tetragonal Fe-Pt-Ni compound Fe₄PtNi₃ (P4/mmm, #123) | PET-OMat-S (machine-learned potential) (remark: without LO-TO splitting) | highest-frequency Γ mode without LO–TO splitting: 266 cm^-1
WC-type niobium mononitride (P-6m2, #187), (0001) biaxial strain, ε = +2.25% | SevenNet-0 (machine-learned potential) | atomic volume: 11.5 Å^3/atom [measured: unstrained NbN (P-6m2): volume = 10.44 Å³/atom (diffraction)]